First-principles data

## tetragonal Nb4O5 (0 0 1) (P42/nmc), thickness t = 7.2 Å
HSE06 results
remark: doubtful: it includes the strain energy of another functional's geometry
surface energy γ: 2.06 J m-2

## tetragonal ordered Mg0.25Zn0.75O (I4/mmm)
r2SCAN0 results
computed largest spacing between adjacent energy levels near the Fermi level: 4.360 eV
computed gap between the highest occupied and lowest unoccupied levels: 4.360 eV
expt.: Mg0.25Zn0.75O (alloy, P63mc): band gap 3.83 eV (film, optical absorption)

## TaIrSi (F-43m), Ru substituting for Ir, 1 in 16
r²SCAN results
substitutional energy: 1.62 eV

## Ta4W3Mo (Pmmm), Hf substituting for Ta (next to 4 Mo and 4 W), 1 in 16
PBEsol results
density of states within about 0.4 eV of the Fermi energy: 0.807 states/eV per atom

## cubic TiMo2Al (F-43m)
PBEsol results
volume per atom: 15.2 Å3/atom

## NiAl (P-3m1), neutral O interstitial, 54-atom cell
LDA results
density of states within about 0.4 eV of the Fermi energy: 1.115 states/eV per atom
spin polarisation near the Fermi level: -0.55 %
total spin magnetic moment of the cell: 0.149 μ_B
highest spin magnetic moment among all atomic sites: 0.014 μ_B

## orthorhombic Sc6Ru5Sn (0 0 1) (Immm), thickness t = 20.3 Å
HSE06 results
vacuum work function: 3.89 eV

## L12 TiIr3 (1 1 1), thickness t = 4.4 Å
PBEsol+DMFT results
computed bandgap energy: 0.00 eV

## tetragonal Pb2TiNbO6 (P4/mmm)
HSE06 results
computed bandgap energy: 0.00 eV

## triclinic Nb10Ga3Sn3 (P1), neutral H interstitial (H_i), 32-atom supercell, referenced to the pure elements
r²SCAN results
defect formation enthalpy ΔHf: -0.34 eV

## AgTlGeF6 (P312), O substituting for F, 16.7% O
HSE06 results
computed largest spacing between adjacent energy levels near the Fermi level: 2.721 eV
computed gap between the highest occupied and lowest unoccupied levels: 2.231 eV
total spin magnetic moment of the cell: 1 μ_B
highest spin magnetic moment among all atomic sites: 0.406 μ_B

## tetragonal AgZn2GaS4 (I-42m)
PBEsol results
bulk modulus: 76 GPa

## La5NiTe2 (Pbam), (100) surface, 8.1 Å film
r²SCAN results
density of states within about 0.2 eV of the Fermi energy: 1.345 states/eV per atom

## Zr2TaSiC4 (P3m1), (11-20) surface, 8.5 Å film
r2SCAN+rVV10 results
surface energy γ: 1.77 J m-2

## Zr5S4 (I4/m)
r²SCAN results
volume per atom: 20.6 Å3/atom

## monoclinic Hf3Zr2SSe9 (Cm), 2D sheet, 1-layer
HSE06+D3 results
average distance from each atom to its closest neighbor: 2.641 Å
geometric thickness (center to center of the outermost atoms): 3.207 Å
lattice parameter along the a axis: 3.749 Å
lattice constant b: 32.42 Å

## Magnéli phase Ti6O11
PBEsol results
density of states within about 0.4 eV of the Fermi energy: 0.520 states/eV per atom
spin polarisation near the Fermi level: 14.51 %
highest spin magnetic moment among all atomic sites: 0.250 μ_B

## orthorhombic La2HfZrPt2 (0 0 1) (Ibam), thickness t = 9.3 Å
HISS results
density of states within about 0.2 eV of the Fermi energy: 0.819 states/eV per atom

## Nb6FeAs2 (P-62m), (10-10) surface, 18.3 Å film
PBEsol results
surface energy γ: 1.93 J m-2

## tetragonal Sc3Ru2Ni (P4/mmm), neutral H interstitial (H_i), 24-site supercell
vdW-DF-cx results
density of states within about 0.4 eV of the Fermi energy: 0.475 states/eV per atom

## tetragonal V5Se4 (I4/m), substitutional Si impurity at the vanadium site (Si_V) (12-fold site), with 20% silicon
r2SCAN+D3(BJ) results
density of states within about 0.4 eV of the Fermi energy: 0.597 states/eV per atom

## Hf2SeTe3 (Pm), sheet, 3 layers
HISS results
remark: doubtful
computed direct gap Eg,dir: 0.420 eV

## Th2S2SeH2, As substituting for Se in a sheet, 1 in 4
rMS-RPBEl results
CBM depth below vacuum: 6.60 eV

## monoclinic Sc8AgGa2 (C2/m), neutral missing Sc atom (VSc) (10-fold site), 33-atom supercell, referenced to the pure elements
PBEsol results
defect formation enthalpy ΔHf: 0.77 eV

## monoclinic CaIn2SnTe4 (P2/m)
SCAN results
density of states within about 0.4 eV of the Fermi energy: 0.427 states/eV per atom

## ordered pyrite NaO2 (1 1 0), thickness t = 7.7 Å
r²SCAN results
computed direct gap Eg,dir: 1.087 eV

## orthorhombic FeCo2PtNi4 (Pmmm), neutral missing Co atom (VCo), 32-site supercell
r2SCAN+rVV10 results
density of states within about 0.4 eV of the Fermi energy: 0.757 states/eV per atom
spin polarisation near the Fermi level: -62.82 %
total spin magnetic moment of the cell: 38.73 μ_B
highest spin magnetic moment among all atomic sites: 3.138 μ_B

## tetragonal CdZn2SSe2 (I-4m2)
HISS results
computed direct gap Eg,dir: 2.555 eV

## tetragonal ScRhCoSi2 (I-4m2)
PBEsol results
density of states within about 0.4 eV of the Fermi energy: 0.500 states/eV per atom

## orthorhombic Au4CuGa2 (Pbam)
vdW-DF-cx results
density of states within about 0.4 eV of the Fermi energy: 0.293 states/eV per atom

## BaEuH2Cl2 (Imma)
PET-OMat-S (machine-learned potential) results
formation energy: -1.63 eV/atom

## Bi4As3 (R-3m), Mg substituting for Bi (3-fold site), 1 in 16
r²SCAN results
remark: doubtful
substitutional energy: -0.86 eV